1. tetragonal CdIn2S4 in I-42m: r2SCAN+SOC volume per atom 26.0 A^3/atom; vs experiment: CdIn2S4 (Fd-3m): volume = 22.48 Å³/atom (diffraction)
2. Mn2Co3Ga in Cmmm: PET-OMat-S (machine-learned potential) volume per atom 11.6 A^3/atom
3. hexagonal WN2 in P-6m2: r2SCAN+rVV10+SOC volume per atom 9.5 A^3/atom; vs experiment: WN2 (R-3m): volume = 13.18 Å³/atom (diffraction)
4. tetragonal SnGeO4 in I4_1md: HSE06 volume per atom 10.7 A^3/atom
5. CsSnSb in P3m1: PET-OMAD-S (machine-learned potential) (remark: doubtful: it relaxed to a cell whose proportions differ from the given one's by over 8%) volume per atom 39.7 A^3/atom
6. trigonal ZnS in P3m1: Stillinger-Weber (force field) volume per atom 19.7 A^3/atom; vs experiment: ZnS (4-layer polytype, P63mc): volume = 19.81 Å³/atom (diffraction)
7. tetragonal NiAg3 in P4/mmm: r2SCAN volume per atom 15.5 A^3/atom
8. SnGe in F-43m, at 2 GPa: GFN1-xTB (tight binding) volume per atom 27.5 A^3/atom
9. LuNbS4 in P2/c: OFR2 volume per atom 20.6 A^3/atom
10. hexagonal TiPdGe in P-62m, +1% uniaxial deformation along [11-20]: PET-OMat-S (machine-learned potential) volume per atom 15.9 A^3/atom; vs experiment: unstrained TiPdGe (P-62m): volume = 15.52 Å³/atom (293 K, diffraction)
11. rhombohedral IrPtNiSi3 in R3m: PET-OMat-S (machine-learned potential) volume per atom 15.2 A^3/atom
12. Mg2GaPN4 in Pmn21, +1.6% biaxial strain in the (001) plane: PET-OMat-S (machine-learned potential) volume per atom 11.5 A^3/atom
13. orthorhombic BaSrCdBr6 in Imm2: PET-MAD-S 1.6 (machine-learned potential) volume per atom 33.3 A^3/atom
14. trigonal InGa2P3 in P3m1, +1.6% isotropic strain within the (0001) plane: GFN1-xTB (tight binding) volume per atom 24.0 A^3/atom
15. orthorhombic La3Hf2ScGa6 in Cmmm: vdW-DF2 volume per atom 24.1 A^3/atom
16. MgCuAl in Imma: HSE06 volume per atom 15.9 A^3/atom
17. Ba3Cu2Cd2As4 in P-3m1: HSE06 volume per atom 26.4 A^3/atom
18. CdZnSnSe4 in I-4: SCAN+rVV10 volume per atom 26.8 A^3/atom
19. half-Heusler TiIrAs in F-43m: optB88-vdW volume per atom 17.6 A^3/atom
20. tetragonal AgCuZn2 in I-4m2: r2SCAN volume per atom 14.1 A^3/atom
21. NaBiTe2 in R-3m: r2SCAN volume per atom 33.0 A^3/atom
22. rhombohedral BaZn2Al in R-3m: PET-MAD-S 1.6 (machine-learned potential) volume per atom 25.2 A^3/atom
23. monoclinic TaGaSeCl4 in C2, -2% uniaxial deformation along [100]: r2SCAN+rVV10 volume per atom 26.0 A^3/atom
24. cubic PtPd6Au in Fm-3m: WC volume per atom 15.0 A^3/atom